With PBEsol, we obtain for Sr2Zn2BiSbF2 (P4mm) (fixed Ba2Zn2BiSbF2 cell) a lowest optical phonon frequency at Γ (imaginary shown as negative) of 25.37 cm-1.

Calculations on MgGe2S2Se (Immm) with r²SCAN (remark: doubtful) yield an orientationally averaged effective hole mass (harmonic average) of 0.144 m0.

Calculations on VTi3C2N2 (P4/mmm) with PBEsol yield an average DOS within approximately ±0.2 eV of the Fermi level of 0.413 states/eV per atom, a G_VRH of 213.1 GPa, an E_VRH of 516.4 GPa, an elastic stiffness coefficient c11 of 649.9 GPa, an elastic stiffness coefficient c12 of 125.0 GPa and an elastic stiffness coefficient c13 of 134.8 GPa.

Calculations on GeBiTe3 (R-3) with rVV10 yield a volume of 35 A^3/atom.

With HSE12, we obtain for cubic Laves phase TiCo2 (biaxially strained by +1% in the (110) plane) a volume of 12 A^3/atom. Experimentally, unstrained TiCo2 (Fd-3m) has a volume of 12.55 Å³/atom (diffraction).

Calculations on chalcopyrite BeSiN2 (I-42d) (P = 2.5 GPa) with PBEsol yield a lowest optical phonon frequency at Γ (imaginary shown as negative) of 429.3 cm-1, a Tr(κ_L)/3 at room temperature of 202.6 W/m·K, a κ_L (⊥ c, 300 K) of 192.3 W/m·K, a lattice contribution to the c-axis thermal conductivity at room temperature of 223.2 W/m·K and an average lattice thermal conductivity of the isotopically pure crystal at room temperature of 212.9 W/m·K.

With MACE-MPA-0+D3(BJ) (machine-learned potential), we obtain for Sb2SSeTe (P2_1/m) ((010)-plane biaxial strain: +3%, cell clamped out of plane) a lowest optical phonon frequency at Γ (imaginary shown as negative) of 45.36 cm-1.

Calculations on Ca2AuO2Br (R-3m) ((0001)-plane biaxial strain: -4.5%, cell clamped out of plane) with r²SCAN yield a strain energy E_s of 42.36 meV per atom and an avg. in-plane stress (+ = tension) of -8.387 GPa.

Calculations on YPdHgGe2 (I-4m2) with BEEF-vdW yield a theoretical energy band gap of 0.0 eV.

With PBEsol, we obtain for Ba2PdCuSb2 (P-6m2) a formation energy of -0.8 eV per atom.

With PBEsol, we obtain for LaY2In3 (P4/mmm) an elastic stiffness coefficient c33 of 76.61 GPa, an elastic stiffness coefficient c44 of 48.75 GPa and a polycrystalline Poisson's ratio ν (Hill average) of 0.309.

Calculations on Ba2Ca2Ag3AuBi4 (Cm) with PBEsol yield an average DOS within approximately ±0.4 eV of the Fermi level of 0.129 states/eV per atom and a mixing enthalpy with respect to P-3m1 BaCaAu2Bi2 and P-3m1 BaCaAg2Bi2 of -3.245 meV per atom.